Computed values

r²SCAN predicts that BaBiO5As in P-1, No. 2 has a static dielectric constant of 12.6.
HSE06 + SOC gives tetragonal thallium monosulfide in I4/mcm, No. 140 a undoped conductivity over relaxation time (a, 600 K) of 0.00025 ×10¹⁸ per Ω m s, a undoped conductivity over relaxation time (a, 900 K) of 0.013 ×10¹⁸ per Ω m s, a undoped conductivity over relaxation time (c, 600 K) of 0.00024 ×10¹⁸ per Ω m s and a undoped conductivity over relaxation time (c, 900 K) of 0.012 ×10¹⁸ per Ω m s.
PBEsol + SOC gives Sn2Pd4YLa in P-6m2, No. 187 a resistivity at 300 K (a) of 18 μΩ cm and a resistivity at 300 K (c) of 52 μΩ cm.
HSE predicts that Sn3MgCu2S8 in R-3m, No. 166 has an electronic permittivity of 7.43, a refractive index of 2.73, a birefringence of 0.143, a reflectance below the gap of 0.215 and an electronic polarisability of 46.3 Å³ per formula unit.
r2SCAN+U predicts that Cr4Bi3LaO12 in Pm, No. 6 (remark: has imaginary modes; without LO-TO splitting) has a highest zone-center phonon frequency of 687 cm-1.
HSE06 + SOC predicts that electron carriers in strontium nitrate in Pa-3, No. 205 (remark: The electrons are so heavy that they may hop rather than move in bands, which the calculation assumes) has a Seebeck coefficient at 900 K (doping 1e+18 per cm³) of -873 μV/K, a Seebeck coefficient at 900 K (doping 1e+19 per cm³) of -674 μV/K, a Seebeck coefficient at 900 K (doping 1e+20 per cm³) of -476 μV/K and a Seebeck coefficient at 900 K (doping 1e+21 per cm³) of -276 μV/K.
r²SCAN gives TaO2F in Cc an electron Frohlich coupling of 3.05, an electron polaron binding of 260 meV, an electron polaron mass of 1.7 m_e and a mean longitudinal polar phonon of 80 meV.
r2SCAN+rVV10 gives UBaP2S8 in P42/mbc, No. 135 (at 600 K) a lattice thermal conductivity (a) of 0.75 W/(m K), a lattice thermal conductivity (b) of 0.75 W/(m K) and a lattice thermal conductivity (c) of 1.1 W/(m K).
r²SCAN gives coulsellite (AlMg3CaNa3F14) (at 300 K) a lattice thermal conductivity (a) of 2.0 W/(m K), a lattice thermal conductivity (b) of 2.0 W/(m K) and a lattice thermal conductivity (c) of 2.3 W/(m K).
r2SCAN + SOC predicts that electron carriers in cadmium sulphide in P63mc, No. 186 has a Seebeck coefficient at 900 K (doping 1e+18 per cm³) of -410 μV/K, a Seebeck coefficient at 900 K (doping 1e+19 per cm³) of -221 μV/K and a Seebeck coefficient at 900 K (doping 1e+20 per cm³) of -75 μV/K.
HSE gives RbBrO4 in Pnma an electronic permittivity of 2.30, a refractive index of 1.52, a birefringence of 0.002, a reflectance below the gap of 0.042 and an electronic polarisability of 7.82 Å³ per formula unit.
r2SCAN+U gives iron chlorine boracite in R3c, No. 161 (at 300 K) a median free path (heat carriers) of 110 nm, a median speed (heat carriers) of 4.3 km/s and a median lifetime (heat carriers) of 19 ps.
r²SCAN gives Zn2CdMg2S5 in I-4m2, No. 119 (remark: signs depend on the cell's orientation) an electrons' part of the Pockels coefficient (r51) of 1.08 pm/V and an electrons' part of the Pockels coefficient (r13) of 1.06 pm/V.
r2SCAN+rVV10 and r2SCAN predicts that ordered CdTe0.5Se0.5 in P3m1, No. 156 has an electron Frohlich coupling of 0.332, an electron polaron binding of 7.6 meV, an electron polaron mass of 0.098 m_e, a hole Frohlich coupling of 0.846, a hole polaron binding of 19 meV and a hole polaron mass of 0.82 m_e.
HSE06 + SOC predicts that p-type conduction in Sn3TiO8 in Immm, No. 71 has a Seebeck coefficient at 300 K (doping 1e+18 per cm³) of 550 μV/K, a Seebeck coefficient at 300 K (doping 1e+19 per cm³) of 353 μV/K, a Seebeck coefficient at 300 K (doping 1e+20 per cm³) of 170 μV/K and a Seebeck coefficient at 300 K (doping 1e+21 per cm³) of 49 μV/K.
r2SCAN+rVV10 predicts that scandium(III) telluride in Immm, No. 71 (at 300 K) has a cubic forces at classical thermal displacements percent of harmonic of 19, a four phonon percent of heat carrying phonons scattering of 9 and a tunnelling percent of conductivity of 2.
r²SCAN predicts that monoclinic gallium sesquisulfide in Cc, No. 9 (remark: signs depend on the cell's orientation) has an ions' part of the Pockels coefficient (r33) of -1.59 pm/V, an ions' part of the Pockels coefficient (r23) of 1.38 pm/V, an ions' part of the Pockels coefficient (r21) of -0.39 pm/V, an ions' part of the Pockels coefficient (r62) of -0.40 pm/V, an ions' part of the Pockels coefficient (r11) of 0.16 pm/V and an ions' part of the Pockels coefficient (r42) of 0.63 pm/V.
HSE gives spinel cobalt(II) orthosilicate an electronic permittivity of 3.79, a refractive index of 1.95, a birefringence of 0.000, a reflectance below the gap of 0.103 and an electronic polarisability of 7.79 Å³ per formula unit. In the lab, Co2SiO4 (beta (modified spinel), Imma) shows a refractive index of 1.93 (at 589 nm, middle principal value).
r²SCAN predicts that RuGaSbO6 in P42nm, No. 102 has a mean on site force constant (Ga) of 251 N/m, a mean on site force constant (Ru) of 564 N/m, a mean on site force constant (Sb) of 523 N/m and a mean on site force constant (O) of 257 N/m.
r²SCAN predicts that Zn2Te3O8 in C2/c (at 300 K) has a frequency below which heat is carried (50%) of 40 cm-1 and a frequency below which heat is carried (90%) of 221 cm-1.
r²SCAN gives BaSr3Ge2 in Pmc21 a nearest neighbours (Sr–Ge) of 3.17 Å and a nearest neighbours (Ba–Ge) of 3.36 Å.
r2SCAN+U gives (NH4)2NaFeF6 in Fm-3m a volume of 8.6 Å³/atom.
r²SCAN predicts that chlorate of potash in Pnma, No. 62 has a static dielectric constant of 4.6. In the lab, KClO3 (P21/m) shows a static permittivity of 5.1 (295 K, dielectric measurement at 2 MHz).
r2SCAN+rVV10 predicts that AlPSe in C2/m, No. 12 (at 600 K) has a frequency below which heat is carried in 100 nm grains (50%) of 74 cm-1 and a frequency below which heat is carried in 100 nm grains (90%) of 162 cm-1.
r2SCAN+U and HSE06 predicts that La3FeO6 in Cmc21 has an electronic permittivity of 3.95, an ionic permittivity of 13.3, a refractive index of 1.99, a birefringence of 0.036, a reflectance below the gap of 0.109 and an electronic polarisability of 18.8 Å³ per formula unit.
r2SCAN + SOC predicts that orthorhombic distrontium silicide in Pnma, No. 62 (remark: The undoped crystal's own electrons and holes change the coefficient by 10 μV/K or more up to 10¹⁸ per cm³ at 600 K and up to 10¹⁹ at 900 K, and the second set's often at heavier doping and lower temperature too. Those values, of which some even have their sign reversed, hang on the gap, and on giving electrons and holes the same relaxation time. r2SCAN usually makes a gap too narrow. HSE06 gives these bands a gap of 0.83 eV) has a undoped carriers of each sign (600 K) of 1.3e+17 per cm³ and a undoped carriers of each sign (900 K) of 2.3e+18 per cm³.
HSE06 + SOC predicts that electrons in CaZn3(CO3)4 in R32 has a Seebeck coefficient at 900 K (doping 1e+18 per cm³) of -704 μV/K, a Seebeck coefficient at 900 K (doping 1e+19 per cm³) of -506 μV/K, a Seebeck coefficient at 900 K (doping 1e+20 per cm³) of -310 μV/K and a Seebeck coefficient at 900 K (doping 1e+21 per cm³) of -132 μV/K.
HSE06 + SOC gives electron carriers in HgCs2O2 in I4/mmm, No. 139 a highest power factor over relaxation time (with a coefficient of at least 100 microvolt per K, 300 K) of 22 ×10¹⁰ W/(m K² s).
r²SCAN gives orthorhombic ruthenium diboride an electron phonon coupling lambda of 0.39, a three lowest branches share of lambda of 48 %, a superconducting temperature of 0.48 K, a superconducting temperature anisotropic of 1.3 K, a superconducting temperature by McMillan's formula of 0.57 K and a superconducting temperature by Allen and Dynes formula of 0.58 K. Experiment gives it an electron–phonon coupling constant of 0.45 (polycrystal, by McMillan's formula, McMillan formula) and a superconducting temperature of 1.5 K (by magnetic susceptibility, on a polycrystal).
r2SCAN+rVV10 gives Sb2Te3 in P-3m1 a rms displacement along one axis at 0 K (Sb) of 0.044 Å and a rms displacement along one axis at 0 K (Te) of 0.041 Å.
r²SCAN predicts that Ti2NdLiO6 in Pmc21, No. 26 has a rms displacement at 298 K (Ti, a) of 0.064 Å, a rms displacement at 298 K (Ti, b) of 0.064 Å, a rms displacement at 298 K (Ti, c) of 0.061 Å, a rms displacement at 298 K (O, a) of 0.077 Å, a rms displacement at 298 K (O, b) of 0.076 Å and a rms displacement at 298 K (O, c) of 0.079 Å.
HSE06 + SOC predicts that BaGe2P2 in P42mc has a undoped Seebeck coefficient with scattering by density of states (600 K) of 726 μV/K and a undoped Seebeck coefficient with scattering by density of states (900 K) of 473 μV/K.